Simulation summary

* ordered Hf₀.₅Ti₀.₅O₂ in Pmmm, No. 47, +2% biaxial strain in the (001) plane: r²SCAN length of lattice vector a 3.160 Å, unit-cell parameter b 6.782 Å, c-axis length 6.635 Å, crystal density 6.781 g cm⁻³, nearest-neighbor distance averaged over all atoms 2.025 Å, shortest Ti–neighbor distance in the first coordination shell 2.013 Å [experimental value: unstrained Hf0.5Ti0.5O2 (Pbcn): density = 7.21 g/cm³]
* SiO2 in Pnma: HSE06@PBE theoretical direct band gap 7.455 eV [experimental value: SiO2 (P42/mnm): optical gap = 8.75 eV (single crystal, 290 K, optical absorption threshold)]
* spinel ZnIn₂O₄ in Fd3̄m, No. 227: PBEsol formation enthalpy -1.56 eV atom⁻¹
* HfWO4 in Pmmm: LAK (remark: doubtful: it includes the strain energy of another functional's geometry) formation enthalpy -2.84 eV atom⁻¹
* IrPtSi₂ in Pmc2₁, No. 26: PBEsol D(E) averaged from about 0.2 eV below to about 0.2 eV above E_F 0.146 states/eV per atom
* MnSiN₂ in Pna2₁, No. 33, +1% biaxial strain in the (010) plane: PBE0 theoretical bandgap energy 4.67 eV [experimental value: unstrained MnSiN2 (Pna21): band gap = 3.5 eV (powder, diffuse reflectance)]
* Ti₄CN₃ in Pm3̄m, No. 221, at 7.5 GPa: PBEsol Poisson's ratio (Voigt–Reuss–Hill average) 0.216, longitudinal sound speed in the polycrystalline material 10.65 km/s, shear sound speed (polycrystalline) 6.412 km/s, elastic-constant Debye temperature T_D 1008 K
* CsPbClI2 in Pmmm, at 4 GPa: WC directionally averaged hole effective mass (harmonic mean) 0.297 mₑ
* InGa₃Se₃S in P3m1, No. 156, +2% biaxial strain in the (0001) plane: r2SCAN+D3(BJ) theoretical bandgap energy 0.72 eV
* TaReS₄ in P6̄m2, No. 187: rev-vdW-DF2 D(E) averaged from about 0.2 eV below to about 0.2 eV above E_F 0.730 states/eV per atom
* Y₃FeB₇ in Cmcm, No. 63: PBE D(E) averaged from about 0.4 eV below to about 0.4 eV above E_F 0.274 states/eV per atom
* ordered NbAs₀.₂₅P₀.₇₅ in Cm, No. 8, +0.8% biaxial strain in the (100) plane: PBE length of lattice vector a 11.91 Å, unit-cell parameter b 3.388 Å, c-axis length 6.843 Å, crystal density 6.775 g cm⁻³, nearest-neighbor distance averaged over all atoms 2.557 Å, shortest P–neighbor distance in the first coordination shell 2.542 Å
* ordered W₀.₇₅Mo₀.₂₅Te₂ in Imm2, No. 44: rev-vdW-DF2 (remark: doubtful) directionally averaged hole effective mass (harmonic mean) 0.520 mₑ
* Zn₂GaAl₃O₈ in Cm, No. 8: MACE-MPA-0 (machine-learned potential) bulk modulus 181 GPa
* WMoO6 in P4mm, at 1.5 GPa: PBE (remark: without LO-TO splitting) highest optical phonon frequency at Γ 995 cm^-1
* Ru₄SiPd in P6̄m2, No. 187: SevenNet-l3i5 (machine-learned potential) softest optical mode frequency at q = 0 (negative if unstable) -112.8 cm^-1